DFT results

Ta₂ZrN₃ (Ima2), at the lattice parameters of Ta₂NbN₃ by DFT (r2SCAN) => resistivity at 300 K 32 μΩ cm
Ca₂SnO₄ (Pbam) by HISS => volume 13 Å³ per atom [experiment: volume 13.02 Å³/atom (diffraction)]
MoRh (Cmmm) by LDA (VWN) => calculated band gap 0.0 eV [experiment: MoRh (phase not stated): band gap 0 eV (a metal, no gap)]
Mn₂CoGa (F-43m) by LAK => net moment 2.0 μB per atom [experiment: saturation moment per atom 0.5125 μB (polycrystal, 5 K, SQUID VSM magnetisation)]